Calculated properties

At the revTPSS level, hcp V in No. 194 shows a volume of 13.4 Å³/atom. As measured, V (Im-3m) has a volume of 13.83 Å³/atom (298 K, diffraction).
According to AM05, fluorite-type CoSi2 in Fm-3m has a volume of 12.4 Å³/atom. As measured, it has a volume of 12.87 Å³/atom (diffraction).